Simulation summary

Task: estimate the DFT (PBE) result for zinc-blende silicon carbide.
Answer: unit-cell parameter a 4.386 Å, theoretical density 3.156 g/cm³, average nearest-neighbour interatomic distance 1.899 Å and shortest distance between non-H atoms 1.899 Å
Experimentally, it has a = 4.36 Å (3C, 298 K) and a density of 3.21 g/cm³ (3C).

Task: estimate the DFT (PBE) result for double perovskite barium magnesium tungstate.
Answer: unit-cell parameter a 8.193 Å
In the lab, Ba2MgWO6 (Fm-3m) shows a = 8.101 Å (single crystal, 100 K, single-crystal X-ray diffraction).

Q: What does DFT (PBEsol) give for the point defect N_{O} (2-fold site) in orthorhombic titanium dioxide in Pnma (doped with 6.25% nitrogen)?
A: The unit-cell parameter a is 6.035 Å, the b-axis lattice constant is 3.772 Å, the lattice constant c is 8.856 Å, the average bond length at the dopant site (2 nearest neighbors) is 1.880 Å and the volumetric strain based on volume per atom is 1.492 %.

Task: estimate the DFT (PBE) result for the point defect F_{O} (6-fold site) in orthorhombic STO in Imma (doped with 16.7% fluorine).
Answer: unit-cell parameter a 5.655 Å, b-axis lattice constant 7.847 Å, lattice constant c 5.655 Å, average bond length at the dopant site (2 nearest neighbors) 2.167 Å and volumetric strain based on volume per atom 2.917 %

Task: estimate the DFT (PBEsol) result for the point defect C_{N} (next to 3 Al and 3 Y) in rhombohedral Y₂Sc₂AlN₅ (yttrium scandium aluminum nitride) in R3m (doped with 20% carbon).
Answer: unit-cell parameter a 3.248 Å, lattice constant c 39.90 Å, average bond length at the dopant site (6 nearest neighbors) 2.326 Å and volumetric strain based on volume per atom 2.619 %

Task: estimate the DFT (r2SCAN) result for AgAuF4 in I4/mcm.
Answer: unit-cell parameter a 5.702 Å and lattice constant c 10.77 Å
When AgAuF4 (I4/mcm) is measured, a = 5.791, c = 10.817 Å (synchrotron powder XRD).

Q: What does DFT (PBEsol) give for rutile VO2 in P42/mnm (remark: doubtful)?
A: The unit-cell parameter a is 4.562 Å, the lattice constant c is 2.738 Å, the theoretical density is 4.834 g/cm³, the average nearest-neighbour interatomic distance is 1.892 Å and the shortest interatomic distance is 1.892 Å.
When VO2 (P42/mnm) is measured, a = 4.54 Å (rutile, X-ray diffraction) and the density is 4.67 g/cm³ (rutile).

Task: estimate the DFT (PBE) result for the point defect Sn_{Zn} (site 2 of 3) in monoclinic CdZn₃O₄ (cadmium zinc oxide) in Pm (at a (001) biaxial strain of -1.5% (ordered structure's axes), site fraction 1/12).
Answer: unit-cell parameter a 5.370 Å, b-axis lattice constant 3.305 Å, lattice constant c 6.019 Å, average bond length at the dopant site (4 nearest neighbors) 2.107 Å and volumetric strain based on volume per atom 1.095 %

Task: estimate the DFT (PBEsol) result for zinc-blende cadmium oxide.
Answer: unit-cell parameter a 5.048 Å, theoretical density 6.631 g/cm³, average nearest-neighbour interatomic distance 2.186 Å and mean interatomic distance between cadmium and its 4 nearest neighbouring atoms 2.186 Å
In experiments on CdO (rock-salt, Fm-3m), the density is 8.2 g/cm³.

Q: What does DFT (PBEsol) give for the point defect O_{N} (next to 3 Ga and 3 Sc) in monoclinic Sc₃Ga₂N₅ (scandium gallium nitride) in C2/m (1-in-15 replacement)?
A: The unit-cell parameter a is 10.30 Å, the b-axis lattice constant is 3.106 Å, the lattice constant c is 7.565 Å, the average bond length at the dopant site (6 nearest neighbors) is 2.250 Å and the volumetric strain based on volume per atom is -0.070 %.

Task: estimate the DFT-LDA result for a freestanding sheet of chromium(III) oxychloride.
Answer: unit-cell parameter a 3.123 Å, b-axis lattice constant 3.789 Å and thickness t measured between outermost atomic centres 5.005 Å

Task: estimate the DFT (PBEsol) result for orthorhombic CdZn₃S₂Se₂ in Cmm2.
Answer: unit-cell parameter a 7.915 Å, b-axis lattice constant 7.961 Å, lattice constant c 5.613 Å, theoretical density 4.983 g/cm³, average nearest-neighbour interatomic distance 2.390 Å and mean interatomic distance between zinc and its 4 nearest neighbouring atoms 2.395 Å

Task: estimate the DFT (PBEsol) result for In substituting for Ge (site 6 of 7) in SiGe7 in P3m1 (1 in 63).
Answer: unit-cell parameter a 3.989 Å, lattice constant c 13.07 Å, average bond length at the dopant site (4 nearest neighbors) 2.542 Å and volumetric strain based on volume per atom 0.595 %

Q: What does DFT (r2SCAN) give for Al substituting for Zn (next to 1 Se and 3 Te) in Zn2SeTe in P3m1 (25% Al)?
A: The unit-cell parameter a is 4.294 Å, the lattice constant c is 6.636 Å, the average bond length at the dopant site (4 nearest neighbors) is 2.580 Å and the volumetric strain based on volume per atom is 3.313 %.

Task: estimate the DFT (PBEsol) result for zinc-blende ZrC in F-43m.
Answer: unit-cell parameter a 5.044 Å, theoretical density 5.343 g/cm³, average nearest-neighbour interatomic distance 2.184 Å and mean interatomic distance between zirconium and its 4 nearest neighbouring atoms 2.184 Å
In experiments on ZrC (cubic, Fm-3m), the density is 6.73 g/cm³ (293 K).

Task: estimate the DFT (r2SCAN) result for trigonal In₂GaAsSb₂ in P3m1.
Answer: unit-cell parameter a 4.436 Å, lattice constant c 10.88 Å, theoretical density 5.533 g/cm³, average nearest-neighbour interatomic distance 2.661 Å and shortest interatomic distance 2.638 Å